First-principles data

compound, space group, case, theory, valence band maximum below the vacuum level [eV], expt.
brookite TiO2, Pbca, "(001) surface, ending in O over O and Ti, from the bulk band edges", DFT-HSE06, 8.32, "TiO2 (P42/mnm): ionisation energy = 7.36 eV (single crystal, (001) face, photoelectron spectroscopy)"